Simulation summary

| Crystal | Symmetry | Case | Theory | Remark | Computed band gap [eV] | measured |
|---|---|---|---|---|---|---|
| PdPtGeSi | Pmn2_1, orthorhombic | - | r2SCAN | - | 0.00 | - |
| MgZnTe2 (magnesium zinc telluride) | R3m, rhombohedral | - | HSE06@PBE | - | 2.20 | - |
| Sc5Al3N8 (scandium aluminum nitride) | Cmm2, orthorhombic | - | AM05 | - | 0.50 | - |
| sodium carbide | Immm, orthorhombic | - | HSEsol | - | 4.69 | - |
| Mg6As2BiSb | Fmm2, orthorhombic | - | r²SCAN+rVV10 | - | 0.47 | - |
| titanium disulfide | P-3m1, trigonal | sheet, 1L | optB88-vdW | doubtful: so small a gap may close between the k-points | 0.06 | TiS2 (P-3m1): band gap 1.0 eV (film, 1 layer, ARPES) |
| nickel monoaluminide | R-3m, rhombohedral | (10-10) face, thickness t = 8.7 Å | PBE | - | 0.00 | bulk NiAl (CsCl structure, Pm-3m): band gap 0 eV (metallic, no gap) |
| bismuth niobate | P2/c, monoclinic | (010) face, thickness t = 5.7 Å | HSE06@PBE | - | 4.26 | bulk BiNbO4 (Pnna): band gap 3.08 eV (powder, diffuse reflectance) |
| silicon carbide | P6_3/mmc, hexagonal | (10-10) face, thickness t = 9.9 Å | r²SCAN+rVV10 | - | 0.00 | bulk SiC (4H, P63mc): band gap 3.2 eV (298 K) |
| ZrTiN2Cl2 | Pmm2 | sheet, 1 layer | PBE | - | 0.97 | - |
| Al6Ga2PAs7 | Cm, monoclinic | - | HSE06@PBE | - | 2.13 | - |
| HfZrTaVTe8 | P2/m, monoclinic | - | PBE+D3(BJ) | - | 0.00 | - |
| zinc tin antimonide | - | (001) film, approximately 14 Å thick, with As on the outermost Sb sites | PBEsol | - | 0.00 | - |
| TaWSi4 (tantalum tungsten silicide) | Cmmm, orthorhombic | (010) face, thickness t = 16.0 Å | PBEsol | - | 0.00 | - |
| Rh2Cu | I4/mcm | (101) surface, 3.7 Å film | PBE | - | 0.00 | - |
| Sc2InN3 (scandium indium nitride) | P-3m1, trigonal | - | HSE06+D3(BJ)-ATM | - | 2.15 | - |
| Ti2Se3S | - | sheet | PBEsol | - | 0.42 | - |
| AlN | - | sheet | HSE06 | - | 3.97 | - |
| MgCd3S2Se2 | Cm, monoclinic | - | HSE06@PBE | - | 1.90 | - |
| SnZnSi2O6 | C2/c, monoclinic | - | PBE0@PBE | - | 4.97 | - |
| WSiC2 | Pmn2_1, orthorhombic | (010) face, thickness t = 6.6 Å | PBEsol | - | 0.00 | - |
| CdCl2 | R-3m | sheet, 3 layers | PBE+D3(BJ) | - | 3.68 | bulk CdCl2 (R-3m): band gap 6.4 eV (single crystal, near-normal-incidence reflectance) |
| PtCu2 | P21/m | (010) surface, 6.7 Å film | PBEsol | - | 0.00 | - |
| In2AlGaO6 (indium aluminum gallium oxide) | R3, rhombohedral | - | GW (G₀W₀@PBE) | - | 3.63 | - |
| HfZrNbN3 (hafnium zirconium niobium nitride) | Imm2, orthorhombic | (010) face, thickness t = 8.9 Å | optB88-vdW | - | 0.00 | - |
| MgZn4Te5 (magnesium zinc telluride) | R3m, rhombohedral | (11-20) face, thickness t = 6.5 Å | PBEsol | - | 1.58 | - |
| Co2NiSi6 (cobalt nickel silicide) | I4/mmm, tetragonal | (100) face, thickness t = 3.8 Å | WC | - | 0.00 | - |
| B4PN3 | P-43m | - | HSE06@PBE | - | 2.80 | - |
| NaLiSb2Se4 | Cm, monoclinic | (010) face, thickness t = 5.7 Å | LDA | - | 0.55 | - |
| hexagonal yttrium oxide | P-3m1, trigonal | (0001) face, thickness t = 11.6 Å | optB88-vdW | - | 4.25 | bulk Y2O3 (Ia-3): band gap 5.6 eV (approximate value) |
| Si3GeO8 | P-4m2, tetragonal | - | HSE06@PBE | - | 6.69 | - |
| Ag-In compound Ag2In3 | P-3m1, trigonal | (0001) face, thickness t = 11.7 Å | r²SCAN+D4 | - | 0.00 | - |